LiCuGa2Se4 (I-4, #82)
functional: DFT-r2SCAN
density: 4.87 g/cm³
energy above competing phases: 5 meV/atom
cohesive energy: 3.47 eV/atom

CdAl4O7 (C2/c)
functional: DFT-r2SCAN
bulk modulus: 140 GPa

Rb3NbTe2Se2(100) surface (Fmm2, #42)
functional: r2SCAN+rVV10
surface energy: 0.28 J/m2

double perovskite Pb2MgTeO6 (Fm-3m, #225)
functional: DD-RSH-CAM with spin-orbit coupling
calculated excess of the least direct gap over the band gap by DD-RSH-CAM: 0.00 eV

Mg3N2 (Ia-3, #206)
functional: r2SCAN+rVV10
density: 2.76 g/cm³
energy above competing phases: -383 meV/atom
cohesive energy: 3.98 eV/atom
measured: density 2.712 g/cm³ (Mn2O3 type), cohesive energy 439.58 kcal/mol (0 K)

ZnInAsSe (Pca21)
functional: DFT-HSE06
calculated band gap: 1.29 eV

LiNi3Si (Cmcm, #63)
functional: DFT-r2SCAN
shear modulus: 68 GPa
Young's modulus: 181 GPa

CsNb6S8 (P-3, #147)
functional: DFT-r2SCAN
elongation of the equilibrium shape: 1
flatness of the equilibrium shape: 1.01
mean surface energy of the equilibrium shape: 0.952 J/m²
formation energy of a 5 nm particle: -1.216 eV per atom
sphericity of the equilibrium shape: 0.96

VNi2Ir (I4/mmm, #139)
functional: DFT-r2SCAN
largest atomic moment: 0.49 μB
magnetisation: 0.31 T
size of the spin polarisation at Fermi level: 40 %
lead of parallel spins over the best other order: 10 meV per magnetic atom

Ba2Pd5Au12 (R-3m, #166), temperature: 900
functional: PET-MAD, by classical dynamics
mean linear thermal expansion from 300 K to 900 K in dynamics under a universal potential: 19.5 10⁻⁶/K

Ag2ZnSiS4 (Pc)
functional: DD-r2SCANH with spin-orbit coupling
calculated band gap: 3.40 eV
measured: optical gap 3.28 eV

BaSn3S4 (P21/m, #11)
functional: HSE06+D3
calculated band gap: 1.08 eV

ErZnAsO (P4/nmm, #129)
functional: r2SCAN+rVV10
remark: 4f moments left out
net magnetic moment: 0.00 μB/atom

CuHgInTe3 (C2221)
functional: the study of doping limits (r2SCAN, against HSE06's band edges)
p-type doping limit above the valence-band top: 0.02 eV
n-type doping limit below the conduction-band bottom: 0.006 eV

CuCd2GaTe4(110) surface (I-42m, #121)
functional: HSE06, as a correction to r2SCAN+rVV10
ionisation energy by HSE06: 5.41 eV
electron affinity by HSE06: 3.90 eV

Ce4AsS3 (I4/mmm, #139)
functional: DFT-PBEsol
density: 6.64 g/cm³
energy above competing phases: 7 meV/atom
states at Fermi level: 1.88 per eV per atom

Ta4C3 (R3m)
functional: DFT-r2SCAN
bulk modulus: 299 GPa

chalcopyrite BeSnAs2
functional: optB86b-vdW
net magnetic moment: 0.00 μB/atom

Mn2CoB2 (Cmmm)
functional: DFT-r2SCAN
energy of the cheapest swap of two unlike atoms: 1.53 eV

Pt2Mo-type MoNi2
functional: r2SCAN+rVV10
volume: 11.9 Å³/atom

MgAg3In3 (R3m, #160)
functional: DFT-r2SCAN
net magnetic moment: 0.00 μB/atom

Mn2Ge3O8(100) surface (C2/m, #12)
functional: r2SCAN+U
ionization energy: 4.44 eV

wurtz-stannite Cu2CdSiS4
functional: HSE06 with spin-orbit coupling where it matters, averaged at 300 K, over all directions
mean hole mass in HSE06: 1.04 mₑ

Ti3W(PO4)6 (R3)
functional: DFT-r2SCAN
shear modulus: 43 GPa
Young's modulus: 106 GPa

CuGe2As3 (Cc), (13-1) surface
functional: DFT-r2SCAN
surface energy: 0.71 J/m2

beta-Li2TiO3 (C2/c, #15)
functional: DFT-r2SCAN
formation energy: -2.87 eV/atom
measured: formation enthalpy -1671 kJ/mol (298.15 K, National Bureau of Standards selected value)

HfGa (P4/mmm, #123)
functional: r2SCAN+rVV10
volume: 17.9 Å³/atom
measured: HfGa (Pbcm): volume 18.35 Å³/atom (diffraction)

Ru2Ir(021) surface (Cmcm, #63)
functional: DFT-r2SCAN
work function: 4.70 eV

MgAg6Zn6 (Immm, #71)
functional: DFT-r2SCAN
volume: 16.2 Å³/atom

Zr4SiN2(130) surface (Cmcm, #63)
functional: DFT-PBEsol
work function: 3.62 eV

BaCa7Ge16O40 (Cm, #8)
functional: r2SCANh
calculated band gap with spin-orbit coupling: 4.43 eV
density: 5.26 g/cm³
energy above competing phases: 30 meV/atom

BaLa2MgO5 (Immm, #71)
functional: DFT-HSE06
calculated band gap: 4.02 eV